{"formula": "VZnGa", "sg": "P63/mmc", "xc": "DFT (r2SCAN)", "density [g/cm³]": 7.214, "mean distance to the nearest neighbour [Å]": 2.549, "lattice constant a [Å]": 4.234, "lattice constant c [Å]": 5.516, "mean distance from the V site to its 14 nearest neighbours [Å]": 2.800}
{"formula": "C2H7NS", "sg": "Cc", "case": "at 4.5 GPa", "xc": "rVV10", "remark": "doubtful: two programs disagree under rVV10", "mean electron effective mass [m_e]": 0.96}
{"formula": "NbPtS₂Se₂", "sg": "No. 6", "case": "pressurized to 2 GPa", "xc": "r2SCAN+D3(BJ)", "volume [Å³/atom]": 20}
{"formula": "C₆H₂₂Br₄N₂Sn", "sg": "No. 2", "case": "pressurized to 3 GPa", "xc": "DFT (r2SCAN)", "mean electron effective mass [m_e]": 1.08}
{"formula": "Na₂H₄InO₄Cl", "sg": "No. 129", "xc": "MACE-MPA-0+D3(BJ) (machine-learned potential)", "shear modulus (Hill average) [GPa]": 10.72, "Young's modulus (Hill average) [GPa]": 28.63, "elastic constant C11 [GPa]": 35.99, "elastic constant C12 [GPa]": 23.36, "elastic constant C13 [GPa]": 25.68, "elastic constant C33 [GPa]": 41.82}
{"formula": "MgLa₄Ag₂Zn", "sg": "No. 166", "xc": "PET-OMat-S (machine-learned potential)", "shear modulus (Hill average) [GPa]": 12.15, "Young's modulus (Hill average) [GPa]": 33.36, "elastic constant C11 [GPa]": 65.76, "elastic constant C12 [GPa]": 37.99, "elastic constant C13 [GPa]": 26.79, "elastic constant C33 [GPa]": 77.41}
{"formula": "W₂CrTe₄Se₂", "sg": "No. 156", "case": "alternating spin-up and spin-down (0001) planes", "xc": "rev-vdW-DF2", "net magnetic moment [μB/atom]": 0.0}
{"formula": "NiPt₅Zn₄", "sg": "No. 123", "xc": "hybrid DFT (HSE06)", "net magnetic moment [μB/atom]": 0.2}
{"formula": "AlGaO₃", "sg": "No. 15", "case": "(001) biaxial strain, ε = +1.6%", "measured": "AlGaO3 (alloy, R-3c): band gap 6.45 eV (film, XPS energy-loss onset)", "xc": "vdW-DF-cx", "computed smallest direct gap [eV]": 3.034}
{"formula": "TiZrS2Se2", "sg": "C2/m", "xc": "r2SCAN+D3(BJ)", "remark": "doubtful: the gap is so narrow that the bands may be crossed or inverted", "computed band gap [eV]": 0.0}
{"formula": "Y₂ZrP₃", "sg": "No. 164", "xc": "hybrid DFT (HSE06)", "density of states within about 0.2 eV of the Fermi level [states/eV per atom]": 0.219}
{"formula": "HfNi₂Si₂", "sg": "No. 139", "case": "uniaxial [100] strain of +0.75%", "xc": "PBEsol+DMFT", "largest lasting moment of a d shell in the paramagnet [μB]": 0.058, "largest instantaneous moment of a d shell [μB]": 0.963, "mass enhancement of the quasiparticles": 1.135}
{"formula": "CrFe₅Al₂", "sg": "No. 139", "case": "uniaxial [001] strain of +1.2%", "xc": "DFT-LDA", "density of states within about 0.2 eV of the Fermi level [states/eV per atom]": 0.989, "spin polarisation near the Fermi level [%]": 28.10, "largest spin moment on one atom [μB]": 1.984, "magnetocrystalline anisotropy (positive for an easy axis) [meV/atom]": -0.007, "magnetocrystalline anisotropy per volume (positive for an easy axis) [MJ/m³]": -0.109, "orbital moment of the most magnetic element [μB]": 0.018}
{"formula": "Ga7P6Sb", "sg": "R3m", "xc": "PET-OMat-S (machine-learned potential)", "elastic constant C44 [GPa]": 35.08, "Poisson's ratio (Hill average)": 0.252, "Vickers hardness (empirical estimate) [GPa]": 6.082, "longitudinal speed of sound in a polycrystal [km/s]": 5.325, "transverse speed of sound in a polycrystal [km/s]": 3.066, "elastic Debye temperature [K]": 361.6}
{"formula": "In4SiO8", "sg": "C2/m", "xc": "DFT (PBEsol)", "volume [Å³/atom]": 13}
{"formula": "Sc₆InBAl₄N₁₂", "sg": "No. 8", "xc": "DFT (r2SCAN)", "volume [Å³/atom]": 12}